Mn2LaGe2 (I4/mmm)
functional: MACE-MPA-0 (machine-learned potential)
volume: 19 Å³/atom

B1 columbium carbide
functional: optB88-vdW
elastic constant C44: 162.6 GPa
Poisson's ratio (Hill average): 0.227
longitudinal speed of sound in a polycrystal: 8.564 km/s
transverse speed of sound in a polycrystal: 5.090 km/s
elastic Debye temperature: 744.4 K
experiment: C44 150 GPa (rock salt, single crystal), Poisson's ratio 0.22 (experiment of Brown et al. 1966), Debye temperature 637 K (NaCl type, 298 K, diffraction, X-ray Debye-Waller factors)